DFT results

## Ti2CoCu [P4/mmm, no. 123]
DFT (r2SCAN) results
nearest-neighbour Ti–Co distance: 2.62 Å
nearest-neighbour Ti–Cu distance: 2.62 Å

## PdRh2Te4 [C2/m, no. 12]
DFT (r2SCAN) results
hyperbolic bandwidth: 0.00 eV
absorptive part ε_2 of the interband dielectric function averaged from 800 to 2500 nm: 31

## Ac2O2(O2) [C2/m, no. 12]
DFT (r2SCAN) results
formation energy: -3.1 eV/atom

## Y8NTe4Se3 [R-3m, no. 166]
r2SCAN+rVV10 results
imaginary part of the interband dielectric function at 0.5 eV: 50
imaginary part of the interband dielectric function at 0.75 eV: 27
imaginary part of the interband dielectric function at 1 eV: 18
imaginary part of the interband dielectric function at 1.25 eV: 20
imaginary part of the interband dielectric function at 1.5 eV: 14
imaginary part of the interband dielectric function at 2 eV: 8.2

## La4MgSi3O13 [P63]
hybrid DFT (HSE06) results
calculated smallest direct gap: 6.36 eV
calculated band-gap energy (incl. SOC): 6.36 eV

## CdPdH2F8 [C2/m, no. 12]
r2SCAN+SOC results
hole-band spin splitting: 0.00 meV
k-linear spin-splitting coefficient of the valence band: 0.00 eV Å
conduction band spin-splitting energy: 0.00 meV
CB spin-splitting coefficient α: 0.00 eV Å

## La5ZnTe4 [I4/m, no. 87]
r2SCAN+rVV10 results
optical absorption per unit volume of a small spherical particle in water between 400 and 700 nm: 20 μm²/μm³
optical absorption per unit volume of a small spherical particle in water between 700 and 1350 nm: 13 μm²/μm³

## C9H11Cl3N2O3 [P-1]
r2SCAN+rVV10 results
energy separation ΔE to the next valence band: 0.01 eV

## Ca2Sn2S5 [Cmc21, no. 36]
r2SCAN+SOC results
hole-band spin splitting: 4 meV
conduction band spin-splitting energy: 7 meV
CB spin-splitting coefficient α: 0.07 eV Å

## Y3MgPd12 [P4/mmm]
DFT (r2SCAN) results
imaginary part of the interband dielectric function at 3 eV: 19
imaginary part of the interband dielectric function at 5 eV: 8.5

## Sr3Zn3Ga8 [C2/m, no. 12]
DFT (r2SCAN) results
formation energy: -0.4 eV/atom

## MnPd4 [I4/m]
DFT (r2SCAN) results
zz component of the Mn electric-field-gradient tensor in its principal axis system: -0.15 ×10²¹ V/m²
EFG asymmetry (Mn): 0.00
Mn quadrupolar coupling constant C_Q (absolute value): 1.21 MHz
highest ν_NQR(Mn): 0.362 MHz
zz component of the Pd electric-field-gradient tensor in its principal axis system: 1.86 ×10²¹ V/m²
EFG asymmetry (Pd): 0.12

## SiO2 [P-1, no. 2]
DFT (r2SCAN) results
energy above the convex hull: 16 meV atom⁻¹
cohesive energy E_c: 6.46 eV/atom
mass per unit volume: 1.76 g/cc
observed: SiO2 (amorphous, fused quartz): density = 2200 kg/m³ (298 K); SiO2 (α-quartz, P3121): cohesive energy = 1857 kJ/mol (298 K, atomisation enthalpy at 25 °C)

## half-Heusler MnCuSb
DFT (r2SCAN) results
number of electrons in occupied 3d states per Mn atom: 5.5
normalized first moment of the occupied Mn 3d projected density of states about E_F: -3.81 eV
number of electrons in occupied 3d states per Cu atom: 9.7
normalized first moment of the occupied Cu 3d projected density of states about E_F: -4.08 eV
number of electrons in occupied 5s states per Sb atom: 1.7
normalized first moment of the occupied Sb 5s projected density of states about E_F: -10.24 eV

## Fe2Pd5Pt2 [C2/m]
DFT (r2SCAN) results
K_0: 199 GPa

## C2H2K2N8O5 [Pnna]
r2SCAN+rVV10 results
mean atomic volume: 12 Å³ per atom
observed: volume = 12.18 Å³/atom (153 K, diffraction)